First-principles data

We ran PET-OMat-S (machine-learned potential) on I4 In1 Li1 Na2 [I4/mmm, tetragonal] and found that its C44 is 6.08 GPa, its ν$_H$ is 0.275, its longitudinal sound speed in the polycrystalline material is 2.514 km s⁻¹, its aggregate shear-wave velocity V$_S$ is 1.402 km s⁻¹ and its elastic-constant Debye temperature T$_D$ is 140.8 K.
We ran DFT-LDA on Ag5 W1 [R32, rhombohedral] and found that its atomic volume is 15.9 Å³/atom.
When B2 Pt1 Rh1 [I-4m2, tetragonal] (at 4.5 gigapascals) is calculated with r²SCAN, the atomic volume is 13.1 Å³/atom.
When Cd1 Hg1 Mg2 Te4 [Pm, monoclinic] is calculated with GGA-PBEsol, the atomic volume is 33.4 Å³/atom.
We ran GFN1-xTB (tight binding) on Be3 Se1 Te3 Zn1 [Pm, monoclinic] (+2% isotropic strain within the (100) plane) and found that its lowest optical-branch frequency at the BZ center (negative for an imaginary mode) is 64.80 cm^-1.
We ran OFR2 on β-Sn [I41/amd] (+1.6% biaxial strain in the (100) plane) and found that its N(E) within ~0.2 eV of E$_F$ is 0.467 states/eV per atom, its mean Fermi velocity ⟨v$_F$⟩ is 12.46 10⁵ m/s, its strain energy is 3.282 meV per atom and its mean in-plane stress (negative in compression) is 1.120 GPa.
When Au1 Ce2 Si2 Zn1 [P-6m2, hexagonal] is calculated with r²SCAN (remark: doubtful: the cell isn't fully relaxed), the magnetic moment per atom is 0.48 μB per atom.
We ran PET-OMAD-S (machine-learned potential) on Al1 Ga1 Sb2 [P2$_1$/m, monoclinic] and found that its elastic-constant Debye temperature T$_D$ is 239.9 K.
We ran rev-vdW-DF2 on Nb3 Se2 Te4 [P3m1, trigonal] and found that its atomic volume is 26.7 Å³/atom.
We ran HSEsol on As1 Cl3 Sr3 [Pm-3m, cubic] and found that its calculated band gap is 2.36 eV.
Experiment gives unstrained CdS (cubic, F-43m) a band gap of 2.5 eV (direct). When zinc-blende CdS [F-43m] (+1.5% shear strain between [110] and [001]) is calculated with HSE, the calculated band gap is 2.10 eV.
We ran DFT-LDA on Ge3 Ru1 Y1 [I4mm, tetragonal] and found that its atomic volume is 18.1 Å³/atom.
When Hf1 Pb2 Se4 [I4/mmm, tetragonal] is calculated with MVS (remark: doubtful), the electron band mass is 0.27 m0.
We ran r²SCAN on Al1 As3 Ga3 N1 [Pm, monoclinic] (+0.5% isotropic strain within the (001) plane) and found that its lowest optical-branch frequency at the BZ center (negative for an imaginary mode) is 58.95 cm^-1.
Experiment gives C1 Si1 (R3m) a volume of 10.36 Å³/atom (diffraction). We ran SevenNet-l3i5 (machine-learned potential) on C1 Si1 [P6$_3$/mmc, hexagonal] and found that its atomic volume is 8.5 Å³/atom.
When Ca1 O8 P2 Zr1 [P-3m1, trigonal] is calculated with SCAN, the formation energy is -3.08 eV atom⁻¹.
We ran MACE-MPA-0 (machine-learned potential) on CaMg2Y3Te3Se3 [Cm] and found that its G$_{VRH}$ is 24.94 GPa, its Young's modulus E in the Hill approximation is 64.63 GPa, its ω$_{max}$(Γ) of the simulation cell is 190.8 cm^-1, its mixing enthalpy with respect to R3m CaYTeSe and R3m MgYTeSe is 4.509 meV per atom, its ν$_H$ is 0.296 and its longitudinal sound speed in the polycrystalline material is 4.088 km s⁻¹.
We ran BEEF-vdW on Ag1 F6 Rb1 Ti1 [P312, trigonal] and found that its incompressibility is 21 GPa.
When Ba5SnS6 [C2/m] is calculated with WC (remark: doubtful), the harmonic average of the effective mass of holes over crystal directions is 1.609 m0.
When Sc1 V10 Zr1 [C2/m, monoclinic] is calculated with r²SCAN, the N(E) within ~0.4 eV of E$_F$ is 1.508 states/eV per atom.
When Al1 Ga3 Ge2 Rb4 Si2 [Imm2, orthorhombic] (uniaxial strain ∥ [001]: +1.6%) is calculated with r2SCAN50 (remark: doubtful: the k-mesh, or the interpolation on it, may be too coarse), the calculated band gap is 2.30 eV.
We ran GGA-PBEsol on Cu1 Li1 S1 [F-43m, cubic] and found that its atomic volume is 13.7 Å³/atom.
When Br1 H1 Te1 Ti1 [R3m, rhombohedral] is calculated with r2SCAN+D3(BJ), the electron band mass is 1.00 m0.
We ran DFT-LDA on C4 Ge1 Si5 [I-4, tetragonal] and found that its calculated band gap is 0.86 eV.